Calculated properties

- Al4As3P (Cm): PBE+D3(BJ) (remark: without LO-TO splitting) highest phonon wavenumber at q = 0 (without LO–TO splitting) 420 1/cm
- cubic O3SrV, +0.5% isotropic strain within the (111) plane: GGA-PBEsol volume per atom 11.1 Å3/atom; vs measured: unstrained O3SrV (Pm-3m): volume = 11.32 Å³/atom (diffraction)
- GeSi7 (R3m), uniaxially strained by +3% along [0001]: GGA-PBE directional harmonic mean hole mass ⟨1/m_h*⟩⁻¹ 0.200 m_e
- In4As3P (P-43m): B3LYP (remark: doubtful: the run may have ended in a false, metastable or unconverged electronic or spin state) calculated electronic band gap 0.00 eV
- zirconium tin sulfide ZrSnS4, isolated sheet: HSE valence band maximum below the vacuum level 7.16 eV
- B2 CuSc: GGA-PBEsol C44 54.03 GPa, Poisson's ratio (Voigt–Reuss–Hill average) 0.308, longitudinal wave speed c_L in a polycrystal 5.392 km s⁻¹, transverse elastic wave velocity in the polycrystal 2.838 km s⁻¹, elastic Debye temperature θ_D 371.5 K
- Pb4SSe3 (Pmm2): rSCAN (remark: doubtful) directional harmonic mean hole mass ⟨1/m_h*⟩⁻¹ 0.133 m_e
- Cd2SSe (R3m): GW (G₀W₀@PBE) calculated direct gap E_g,dir 1.441 eV
- VS2 (Imma): AM05 N(E) within ~0.2 eV of E_F 0.429 states/eV per atom, DOS spin polarization near E_F 58.24 %, highest spin magnetic moment among all atomic sites 0.978 Bohr magnetons
- gallium aluminum oxide GaAlO3 (Cm), +2% (100) biaxial strain, out-of-plane dimension fixed: GGA-PBE mean NN distance 1.863 angstrom, minimum distance from O to its nearest neighbors 1.812 angstrom, longest O–X distance (X = first-shell neighbor) 2.164 angstrom
- phenacite-type Ge3N4, +2% (0001) biaxial strain, out-of-plane dimension fixed: PBE0@PBE calculated electronic band gap 3.43 eV
- TiMoTe4 (P-6m2): LDA N(E) within ~0.2 eV of E_F 0.366 states/eV per atom
- δ′-NNb, uniaxially strained by +1% along [0001]: GGA-PBEsol N(E) within ~0.2 eV of E_F 0.197 states/eV per atom, average v_F 4.589 10⁵ m/s, energy relative to the unstrained structure 1.793 meV per atom, uniaxial normal stress (compression negative) 5.699 GPa
- zinc-blende CdS (F-43m), +1.5% shear strain between [001] and [110]: SevenNet-0 (machine-learned potential) energy relative to the unstrained structure 0.330 meV per atom, tangential stress 0.278 GPa
- tin silicide SnSi5 (C2/m): LDA volume per atom 21.8 Å3/atom
- nickel platinum fluoride NiPtF6 (R-3): HSEsol calculated electronic band gap 3.97 eV
- AsBiCa4O (I4mm): r²SCAN directional harmonic mean hole mass ⟨1/m_h*⟩⁻¹ 0.305 m_e, shear modulus (VRH average) 37.49 GPa, Young's modulus (Voigt–Reuss–Hill average) 90.41 GPa, C11 110.8 GPa, C12 28.21 GPa
- ScSbSe2Te (R3m): PET-OMat-S+D3(BJ) (machine-learned potential) heat of formation -0.92 eV/atom
- Sr2Pd2In intermetallic (C2/c), uniaxially strained by +0.8% along [001]: GGA-PBE N(E) within ~0.2 eV of E_F 0.437 states/eV per atom, energy relative to the unstrained structure 0.274 meV per atom, uniaxial normal stress (compression negative) 0.424 GPa
- Ir7Ni intermetallic (C2/m), +2.4% isotropic strain within the (100) plane: PET-OMat-S (machine-learned potential) energy relative to the unstrained structure 30.73 meV per atom, ⟨σ_∥⟩ (tension positive) 13.74 GPa
- GeSi5N8 (Pm), -3% biaxial strain in the (001) plane: GGA-PBEsol (remark: doubtful) directional harmonic mean hole mass ⟨1/m_h*⟩⁻¹ 1.469 m_e, energy relative to the unstrained structure 28.05 meV per atom
- bcc Ba: PW91+SOC N(E) within ~0.2 eV of E_F 1.239 states/eV per atom, average v_F 3.890 10⁵ m/s
- LiBiS2 (R-3m): GGA-PBEsol calculated electronic band gap 1.29 eV
- SSeZn2 (P3m1), -2.4% isotropic strain within the (0001) plane: Stillinger-Weber (force field) volume per atom 20.8 Å3/atom
- AgBaGeLiSe4 (I-4): WC calculated direct gap E_g,dir 0.627 eV
- alpha-quartz O2Si (P3_221), -1% isotropic strain within the (0001) plane: GGA-PBEsol wavenumber of the lowest-lying optical phonon at the Brillouin zone centre (negative if imaginary) 124.9 1/cm
- Bi2Cd3Cl8S2 (C2/m): PET-OMAD-S+D3(BJ) (machine-learned potential) shear modulus (VRH average) 12.92 GPa, Young's modulus (Voigt–Reuss–Hill average) 34.60 GPa, Poisson's ratio (Voigt–Reuss–Hill average) 0.338, longitudinal wave speed c_L in a polycrystal 3.263 km s⁻¹, transverse elastic wave velocity in the polycrystal 1.612 km s⁻¹, elastic Debye temperature θ_D 185.4 K
- tin germanide SnGe (I-4m2), +2% strain along [110], no Poisson relaxation: r²SCAN DOS at E_F 0.420 states/eV per atom, average v_F 13.08 10⁵ m/s, energy relative to the unstrained structure 3.781 meV per atom, uniaxial normal stress (compression negative) 2.594 GPa
- 3C-Ag: GGA-PBEsol N(E) within ~0.2 eV of E_F 0.263 states/eV per atom, average v_F 14.17 10⁵ m/s, shear modulus (VRH average) 34.71 GPa, Young's modulus (Voigt–Reuss–Hill average) 94.97 GPa, C11 144.5 GPa, C12 107.7 GPa; vs measured: shear modulus = 28 GPa (approximate), Young's modulus = 81 GPa, C11 = 120 GPa (fcc, single crystal, 298 K), C12 = 89.7 GPa (fcc, single crystal, 298 K)
- AsGa3N2Sb2 (Cm): GGA-PBEsol N(E) within ~0.2 eV of E_F 0.209 states/eV per atom
- α-NaS: HSE06@PBE calculated electronic band gap 1.89 eV
- niobium carbide Nb2C (P-3m1), -1% isotropic strain within the (0001) plane: GGA-PBEsol wavenumber of the lowest-lying optical phonon at the Brillouin zone centre (negative if imaginary) 158.6 1/cm